DFT results

CoPt₈ in I4/mmm, at 5 GPa by MEAM (force field) -> volume 14.5 A^3/atom
V₃Te₄ in P6₃/m by HSE06 -> volume 22.8 A^3/atom; vs experiment: V3Te4 (C2/m): volume 22.29 Å³/atom (diffraction)